DFT results

* zavaritskite (BiOF): DFT (r2SCAN) shear modulus G 43 GPa, Young's modulus 117 GPa
* Zn5Se4S (space group R3m): HSE06, on r2SCAN+rVV10's cells HSE06 bandgap shift for an in-plane strain of +1% -18 meV
* ordered BeSn$_{0.5}$Si$_{0.5}$As$_2$ (space group I$\bar{4}$, No. 82): GW (G0W0 from HSE06) calculated VBM–CBM gap 1.7 eV
* LiMnMoO4F (space group C2/c): DFT (r2SCAN) average volume per atom 14 Å³ per atom
* Rb$_3$K$_{11}$(Se$_3$)(PO$_4$)$_4$ (space group P1, No. 1): DFT (r2SCAN) volumetric mass density 2.91 g/cc, decomposition energy (negative if stable) 42 meV per atom, E$_{coh}$ per atom 4.26 eV/atom
* MnFe (space group R$\bar{3}$m, No. 166): DFT (r2SCAN) net magnetic moment μ 2.2 μB/atom
* Zr$_2$SiN$_4$ (space group Cmce, No. 64): DFT (r2SCAN) net magnetic moment μ 0.0 μB/atom
* MnCu2 (space group Cmme): DFT (r2SCAN) net magnetic moment μ 0.0 μB/atom
* Pd5Si2F2 (space group P-1): DFT (r2SCAN) volumetric mass density 7.99 g/cc, decomposition energy (negative if stable) 64 meV per atom, E$_{coh}$ per atom 4.79 eV/atom, N(E$_F$) 0.27 per eV per atom
* La$_3$Au$_5$Si$_2$ (space group Cm, No. 8): DFT (r2SCAN) average volume per atom 23 Å³ per atom
* Fe2OsAl (space group Imma): DFT (r2SCAN) heat of formation -0.2 eV/atom
* Ca$_3$As$_2$ (space group Pnma, No. 62): DFT (r2SCAN) net magnetic moment μ 0.0 μB/atom
* Al3Si4Sb3 (space group Pc): r2SCAN+rVV10 heat of formation -0.1 eV/atom
* Be4Si2O7(OH)2 (space group Cmc21): DFT (r2SCAN) average volume per atom 9 Å³ per atom [measured: volume = 8.94 Å³/atom (diffraction)]
* MoFeSi (space group Cmcm): DFT (r2SCAN) calculated VBM–CBM gap 0.0 eV
* CaNi$_4$O$_6$ (space group Cmcm, No. 63): r2SCAN+U average volume per atom 10 Å³ per atom